Calculated properties

[r2SCAN] cubic CaSiO3 perovskite [Pm-3m], Co substituting for Ca, 25% Co (remark: doubtful: the cell's symmetry or starting geometry may have kept it from a lower structure): largest spin moment on one atom = 2.742 μB
[PBEsol] Gd2Ge2O7 [C2/m], (110) surface, 5.5 Å film: largest spin moment on one atom = 6.816 μB
[HSE06] NbRhCoGa [F-43m]: largest spin moment on one atom = 1.841 μB
[HSE06] Cs2OsCl6 [Fm-3m]: largest spin moment on one atom = 1.557 μB
[vdW-DF-C09] InCrS3, free-standing 2D crystal: largest spin moment on one atom = 3.071 μB
[PBEsol] strontium iron niobate (Sr2FeNbO6) [P21/c], (010)-oriented surface, 5.6 Å film (remark: not the ground state): largest spin moment on one atom = 3.554 μB
[r2SCAN+rVV10] cobalt dibromide (CoBr2) [P-3m1], free-standing 2D crystal, 1 layer: largest spin moment on one atom = 2.607 μB
[r2SCAN] hexagonal TbH3O3 [P63/m], (0001)-oriented surface, 3.5 Å film: largest spin moment on one atom = 5.886 μB
[PBEsol] SrCuCo2F8 [Cmmm], (010)-oriented surface, 10.8 Å film (remark: doubtful: the cell isn't fully relaxed): largest spin moment on one atom = 2.762 μB
[r2SCAN] SrNi2ZnF8 [Cmmm], (010) surface, 10.5 Å film: largest spin moment on one atom = 1.759 μB
[r2SCAN+rVV10] Ag2MnSnS4 [I-42m]: largest spin moment on one atom = 4.323 μB
[HSE06] MnFe3PdNi [Pm] (remark: doubtful: a reported test of magnetic order or of stability may not show what is said of it): largest spin moment on one atom = 3.943 μB
[PBEsol] MgVO3 [Cmcm], (010)-oriented surface, 20.3 Å film: largest spin moment on one atom = 0.781 μB
[LDA] strontium nickel molybdate (Sr2NiMoO6) [Fm-3m]: largest spin moment on one atom = 1.565 μB; vs experiment: Sr2NiMoO6 (I4/m): ordered moment = 1.92 μB (for Ni, 2 K, neutron powder diffraction)
[r2SCAN] Ag2CrGaF8 [Cmmm]: largest spin moment on one atom = 2.524 μB
[r2SCAN+rVV10] Cs2NiCl5 [I4mm], (100)-oriented surface, 7.2 Å film: largest spin moment on one atom = 0.851 μB
[HSE06] NaBaGaF6 [P312], neutral H interstitial, 27-atom cell (remark: doubtful: two programs disagree under PBEsol): largest spin moment on one atom = 0.849 μB
[HSE06] NpOS [P4/nmm]: largest spin moment on one atom = 2.706 μB
[r2SCAN+rVV10] Y2O2BrI [P4mm], Te incorporated on the Br sublattice, 1 in 4 (remark: doubtful: differences from other cells or methods may come from unequal k-meshes, smearings or other settings): largest spin moment on one atom = 0.641 μB
[HSE06] BaSr2FeO5, slab cut parallel to the (010) plane, about 12 Å thick (on the ordered crystal's own axes): largest spin moment on one atom = 3.850 μB
[HISS] Tl2MnCl2Br4 [I4/mmm], (101)-oriented surface, 17.1 Å film: largest spin moment on one atom = 3.549 μB
[r2SCAN+D3(BJ)] brownmillerite dicalcium aluminate, Sb incorporated on the Ca sublattice, 1 in 8 (remark: doubtful: the result may have an error that comes from the set-up or the analysis): largest spin moment on one atom = 0.156 μB
[HSE06] CoCu7 [P21/m], (010)-oriented surface, 5.0 Å film (remark: doubtful: the result may have an error that comes from the set-up or the analysis): largest spin moment on one atom = 2.005 μB
[r2SCAN+rVV10] La2Ni2O5 [C2/c]: largest spin moment on one atom = 1.591 μB